Computed values

MnNi2N (space group Pbcm, no. 57) by the learned potential PET-OMATPES, at its own relaxed structure and not DFT's → MLIP-relaxed volume 10.15 Å^3/atom, MLFF-predicted E_form after MLFF relaxation -0.231 eV/atom, MLIP energy above competing phases (MLIP-relaxed structures) 66 meV/atom
LaMn3N3 (space group R-3, no. 148) by the learned potential PET-OMATPES, at its own relaxed structure and not DFT's → MLIP-relaxed volume 13.22 Å^3/atom, MLFF-predicted E_form after MLFF relaxation -0.662 eV/atom, MLIP energy above competing phases (MLIP-relaxed structures) 194 meV/atom
NaCaLaSb2 (space group P2/m, no. 10) by the learned potential PET-MAD, at its own relaxed structure and not DFT's → MLIP-relaxed volume 33.75 Å^3/atom, MLFF-predicted E_form after MLFF relaxation -1.117 eV/atom, MLIP energy above competing phases (MLIP-relaxed structures) 73 meV/atom
Sr2CoZr2O7 (space group P1, no. 1) by the learned potential PET-OMATPES, at its own relaxed structure and not DFT's → MLIP-relaxed volume 14.53 Å^3/atom, MLFF-predicted E_form after MLFF relaxation -3.027 eV/atom, MLIP energy above competing phases (MLIP-relaxed structures) 159 meV/atom
PaMnH7 (space group Amm2, no. 38) by the learned potential PET-OMATPES, at its own relaxed structure and not DFT's → MLIP-relaxed volume 7.15 Å^3/atom, MLFF-predicted E_form after MLFF relaxation -0.171 eV/atom, MLIP energy above competing phases (MLIP-relaxed structures) 79 meV/atom
NaBa2Fe3O7 (space group R3, no. 146) by the learned potential PET-OMATPES, at its own relaxed structure and not DFT's → MLIP-relaxed volume 16.24 Å^3/atom, MLFF-predicted E_form after MLFF relaxation -2.043 eV/atom, MLIP energy above competing phases (MLIP-relaxed structures) 54 meV/atom
Hf7Ni4Al3 (space group P63/mmc, no. 194) by the learned potential PET-OMATPES, at its own relaxed structure and not DFT's → MLIP-relaxed volume 17.24 Å^3/atom, MLFF-predicted E_form after MLFF relaxation -0.343 eV/atom, MLIP energy above competing phases (MLIP-relaxed structures) 173 meV/atom
Cs3HfAs2 (space group Ibam, no. 72) by the learned potential PET-MAD, at its own relaxed structure and not DFT's → MLIP-relaxed volume 41.21 Å^3/atom, MLFF-predicted E_form after MLFF relaxation -0.673 eV/atom, MLIP energy above competing phases (MLIP-relaxed structures) 64 meV/atom
ThPb (space group P312) by the learned potential PET-MAD, at its own relaxed structure and not DFT's → MLIP-relaxed volume 30.46 Å^3/atom, MLFF-predicted E_form after MLFF relaxation -0.510 eV/atom, MLIP energy above competing phases (MLIP-relaxed structures) 10 meV/atom; vs experiment: ThPb (I41/amd): volume 29.15 Å³/atom (diffraction)
ScTiIr2Ge2 (space group Pnma, no. 62) by the learned potential PET-MAD, at its own relaxed structure and not DFT's → MLIP-relaxed volume 15.94 Å^3/atom, MLFF-predicted E_form after MLFF relaxation -0.873 eV/atom, MLIP energy above competing phases (MLIP-relaxed structures) 37 meV/atom
Hf4Re5Co3 (space group P63/mmc, no. 194) by the learned potential PET-OMATPES, at its own relaxed structure and not DFT's → MLIP-relaxed volume 15.73 Å^3/atom, MLFF-predicted E_form after MLFF relaxation -0.334 eV/atom, MLIP energy above competing phases (MLIP-relaxed structures) 79 meV/atom
LiZrCo4 (space group F-43m, no. 216) by the learned potential PET-OMATPES, at its own relaxed structure and not DFT's → MLIP-relaxed volume 13.01 Å^3/atom, MLFF-predicted E_form after MLFF relaxation -0.092 eV/atom, MLIP energy above competing phases (MLIP-relaxed structures) 84 meV/atom
Li3Be2Cr2F13 (space group P312, no. 149) by the learned potential PET-OMATPES, at its own relaxed structure and not DFT's → MLIP-relaxed volume 11.66 Å^3/atom, MLFF-predicted E_form after MLFF relaxation -3.220 eV/atom, MLIP energy above competing phases (MLIP-relaxed structures) 64 meV/atom
KPd3Se3 (space group Cmmm, no. 65) by the learned potential PET-MAD, at its own relaxed structure and not DFT's → MLIP-relaxed volume 25.83 Å^3/atom, MLFF-predicted E_form after MLFF relaxation -0.603 eV/atom, MLIP energy above competing phases (MLIP-relaxed structures) 39 meV/atom
Ba6Ni3Rh7In2 (space group P-3m1) by the learned potential PET-OMATPES, at its own relaxed structure and not DFT's → MLIP-relaxed volume 21.09 Å^3/atom, MLFF-predicted E_form after MLFF relaxation -0.186 eV/atom, MLIP energy above competing phases (MLIP-relaxed structures) 155 meV/atom
SrRh3Sb2 (space group P6/mmm, no. 191) by the learned potential PET-MAD, at its own relaxed structure and not DFT's → MLIP-relaxed volume 20.52 Å^3/atom, MLFF-predicted E_form after MLFF relaxation -0.641 eV/atom, MLIP energy above competing phases (MLIP-relaxed structures) 21 meV/atom
W3Os3SiB2 (space group P-62m, no. 189) by the learned potential PET-MAD, at its own relaxed structure and not DFT's → MLIP-relaxed volume 12.60 Å^3/atom, MLFF-predicted E_form after MLFF relaxation -0.069 eV/atom, MLIP energy above competing phases (MLIP-relaxed structures) 197 meV/atom
YFe3N3 (space group P63/mmc, no. 194) by the learned potential PET-OMATPES, at its own relaxed structure and not DFT's → MLIP-relaxed volume 11.84 Å^3/atom, MLFF-predicted E_form after MLFF relaxation -0.413 eV/atom, MLIP energy above competing phases (MLIP-relaxed structures) 192 meV/atom
Na2FePtO5H (space group C2/m, no. 12) by the learned potential PET-OMATPES, at its own relaxed structure and not DFT's → MLIP-relaxed volume 10.69 Å^3/atom, MLFF-predicted E_form after MLFF relaxation -1.336 eV/atom, MLIP energy above competing phases (MLIP-relaxed structures) 10 meV/atom
Lu12Ni7 (space group Im-3, no. 204) by the learned potential PET-OMATPES, at its own relaxed structure and not DFT's → MLIP-relaxed volume 20.99 Å^3/atom, MLFF-predicted E_form after MLFF relaxation -0.323 eV/atom, MLIP energy above competing phases (MLIP-relaxed structures) 67 meV/atom
CaO7H12 (space group P1, no. 1) by the learned potential PET-MAD, at its own relaxed structure and not DFT's → MLIP-relaxed volume 7.30 Å^3/atom, MLFF-predicted E_form after MLFF relaxation -1.260 eV/atom, MLIP energy above competing phases (MLIP-relaxed structures) 30 meV/atom
SnSeO4 (space group C2/m, no. 12) by the learned potential PET-MAD, at its own relaxed structure and not DFT's → MLIP-relaxed volume 13.55 Å^3/atom, MLFF-predicted E_form after MLFF relaxation -1.187 eV/atom, MLIP energy above competing phases (MLIP-relaxed structures) 123 meV/atom
La2Mn2NiSb4 (space group P4mm) by the learned potential PET-OMATPES, at its own relaxed structure and not DFT's → MLIP-relaxed volume 24.37 Å^3/atom, MLFF-predicted E_form after MLFF relaxation -0.777 eV/atom, MLIP energy above competing phases (MLIP-relaxed structures) 120 meV/atom
Cs2Cu2As2Se5 (space group C2, no. 5) by the learned potential PET-MAD, at its own relaxed structure and not DFT's → MLIP-relaxed volume 34.96 Å^3/atom, MLFF-predicted E_form after MLFF relaxation -0.500 eV/atom, MLIP energy above competing phases (MLIP-relaxed structures) 114 meV/atom
ReBN3 (space group P63mc) by the learned potential PET-MAD, at its own relaxed structure and not DFT's → MLIP-relaxed volume 7.98 Å^3/atom, MLFF-predicted E_form after MLFF relaxation -0.211 eV/atom, MLIP energy above competing phases (MLIP-relaxed structures) 378 meV/atom
LiFeCoSi (space group F-43m, no. 216) by the learned potential PET-OMATPES, at its own relaxed structure and not DFT's → MLIP-relaxed volume 11.00 Å^3/atom, MLFF-predicted E_form after MLFF relaxation -0.248 eV/atom, MLIP energy above competing phases (MLIP-relaxed structures) 108 meV/atom
Na2CrS2 (space group Cmc21, no. 36) by the learned potential PET-OMATPES, at its own relaxed structure and not DFT's → MLIP-relaxed volume 20.65 Å^3/atom, MLFF-predicted E_form after MLFF relaxation -1.144 eV/atom, MLIP energy above competing phases (MLIP-relaxed structures) 70 meV/atom
Ba5Co2O6I2 (space group Pm) by the learned potential PET-OMATPES, at its own relaxed structure and not DFT's → MLIP-relaxed volume 27.91 Å^3/atom, MLFF-predicted E_form after MLFF relaxation -2.176 eV/atom, MLIP energy above competing phases (MLIP-relaxed structures) 144 meV/atom
Co2Pt (space group Pnma) by the learned potential PET-OMATPES, at its own relaxed structure and not DFT's → MLIP-relaxed volume 12.50 Å^3/atom, MLFF-predicted E_form after MLFF relaxation -0.099 eV/atom, MLIP energy above competing phases (MLIP-relaxed structures) 44 meV/atom
BaCoP2 (space group Cmcm, no. 63) by the learned potential PET-OMATPES, at its own relaxed structure and not DFT's → MLIP-relaxed volume 24.88 Å^3/atom, MLFF-predicted E_form after MLFF relaxation -0.792 eV/atom, MLIP energy above competing phases (MLIP-relaxed structures) 156 meV/atom
RhZnGe (space group P4/nmm, no. 129) by the learned potential PET-MAD, at its own relaxed structure and not DFT's → MLIP-relaxed volume 15.50 Å^3/atom, MLFF-predicted E_form after MLFF relaxation -0.418 eV/atom, MLIP energy above competing phases (MLIP-relaxed structures) 14 meV/atom
BaIrAl4 (space group Cmcm, no. 63) by the learned potential PET-MAD, at its own relaxed structure and not DFT's → MLIP-relaxed volume 21.31 Å^3/atom, MLFF-predicted E_form after MLFF relaxation -0.474 eV/atom, MLIP energy above competing phases (MLIP-relaxed structures) 135 meV/atom